Calculated properties

Calculations on CrNi$_6$Bi (space group P4/mmm) with r²SCAN yield a volume of 12.4 Å³ per atom.

Calculations on RuRh4Si5 (space group Cmmm) with GGA-PBEsol yield a density of 8.547 g/cm³, a mean distance to the nearest neighbour of 2.544 Å, a lattice constant a of 3.990 Å, a lattice constant b of 19.99 Å, a lattice constant c of 3.182 Å and a mean distance from the Rh site to its 14 nearest neighbours of 2.721 Å.

Calculations on chalcopyrite MgGeAs$_2$ (+1.2% biaxial strain in the (100) plane) with r²SCAN yield a calculated band gap of 1.13 eV.

Calculations on Hf2CAs (space group P63/mmc) (+2% biaxial strain in the (0001) plane) with LDA yield a calculated band gap of 0.00 eV.

With AM05+U, we obtain for WVO$_4$ (space group I4$_1$md) a density of states within about 0.4 eV of the Fermi level of 0.336 states/eV per atom.

With r²SCAN, we obtain for Zn$_2$GeSn$_3$O$_6$ (space group Cm) an energy of formation of -1.32 eV per atom.

With vdW-DF-C09, we obtain for BaTa$_2$O$_6$ (space group C2/m) a mean electron mass of 1.04 electron masses.

With GGA-PBEsol, we obtain for Hf$_3$Ta$_2$WN$_6$ (space group P3m1) (-1.5% uniaxial strain along [11-20]) a reflectance at 589 nm of 41.07 %, a refractive index at 589 nm of 3.091, an extinction coefficient at 589 nm of 2.060, a refractive index at 193 nm of 2.649 and an extinction coefficient at 193 nm of 1.714.

With GGA-PBEsol, we obtain for CrPd$_2$Cu$_6$ (space group C2/m) an energy of formation of 0.01 eV per atom.

With r²SCAN, we obtain for LaYAg$_3$Zn (space group Cm) a volume of 22.5 Å³ per atom.

Calculations on C$_{12}$H$_4$F$_4$Cl$_2$O$_2$ (space group P$\bar{1}$) with r²SCAN+D3(BJ)-ATM yield a calculated smallest direct gap of 1.560 eV.

With HSE03, we obtain for Mo2Co5Rh (space group Amm2) (+3% biaxial strain in the (010) plane) a net moment of 1.00 μB per atom.

Calculations on Hf5Tl2N3 (space group R-3m) with SOGGA yield a density of states within about 0.2 eV of the Fermi level of 0.367 states/eV per atom.

As measured, ZnBi (P63mc) has a volume of 33.44 Å³/atom (diffraction). Calculations on ZnBi (space group Pmma) with rev-vdW-DF2 yield a volume of 23.5 Å³ per atom.

With HSE, we obtain for AgC$_2$N$_3$ (space group Pnma) (+2.4% biaxial strain in the (100) plane) a calculated smallest direct gap of 5.086 eV.

In the lab, BaZrO3 (Pm-3m) shows a Poisson's ratio of 0.237 (polycrystal, 96% dense, 298 K) and a Debye temperature of 544 K (from elastic constants, ultrasonic pulse echo). With r²SCAN, we obtain for BaZrO3 (space group R-3) an elastic constant C44 of 37.70 GPa, a Poisson's ratio (Hill average) of 0.325, a longitudinal speed of sound in a polycrystal of 5.412 km/s, a transverse speed of sound in a polycrystal of 2.758 km/s and an elastic Debye temperature of 362.2 K.

With AM05, we obtain for Cs$_2$Na$_2$HfSe$_4$ (space group C222) (on the lattice of Cs2Na2HfTe4) a calculated band gap of 2.52 eV.

Calculations on ZrTi3Pt4In2Sb2 (space group C2) with HSE yield a volume of 20.1 Å³ per atom.

With GGA-PBEsol, we obtain for RbIrS$_2$ (space group P$\bar{3}$m1) (remark: without LO-TO splitting) a top optical phonon of 344 cm⁻¹.

With rVV10, we obtain for WMo2TaSe8 (space group P3m1) (remark: without LO-TO splitting) a top optical phonon of 323 cm⁻¹.

Calculations on C$_4$H$_{16}$Cl$_6$N$_2$Pt (space group Immm) (-2.4% uniaxial strain along [100], other dimensions held) with GW (G0W0@r²SCAN) yield a calculated band gap of 4.95 eV.

With r²SCAN+rVV10, we obtain for Sc$_2$Ni$_3$ (space group Cmce) a volume of 14.8 Å³ per atom.

With HSEsol, we obtain for Mg$_2$ZrTiO$_6$ (space group R3) a calculated band gap of 5.28 eV.

Calculations on CuCPS (space group R3m) with r²SCANh yield a calculated band gap of 1.39 eV.

With LDA, we obtain for TiS (space group P$\bar{6}$m2) (+2.4% biaxial strain in the (11-20) plane) a density of states within about 0.2 eV of the Fermi level of 0.198 states/eV per atom and a mean Fermi velocity of 2.047 10⁵ m/s.

With HSE, we obtain for Cu$_2$Au$_6$In (space group Immm) a calculated band gap of 0.00 eV.

With r²SCAN+rVV10, we obtain for HfNbS$_3$Te (space group P3m1) (+1.5% uniaxial strain along [1-100]) a volume of 22.8 Å³ per atom.

When SbBr3 (P212121) is measured, the volume is 34.39 Å³/atom (diffraction). With r²SCAN+rVV10, we obtain for SbBr$_3$ (space group P$\bar{3}$1m) a volume of 33.4 Å³ per atom.

With HSE, we obtain for Au$_4$Ga$_3$Bi$_3$ (space group P3m1) (+0.5% biaxial strain in the (0001) plane) a volume of 23.6 Å³ per atom.

Calculations on Zn$_3$FeS$_4$ (space group I$\bar{4}$2m) with PBEsol+DMFT yield a largest lasting moment of a d shell in the paramagnet of 3.400 μB and a largest instantaneous moment of a d shell of 3.466 μB.

Calculations on delta-NbN (at 1.5 GPa) with PBEsol+DMFT yield a largest lasting moment of a d shell in the paramagnet of 0.027 μB, a largest instantaneous moment of a d shell of 1.591 μB and a mass enhancement of the quasiparticles of 1.106.

With GGA-PBEsol, we obtain for Ba4SbTe2I (space group I4/mmm) a bulk modulus of 28 GPa.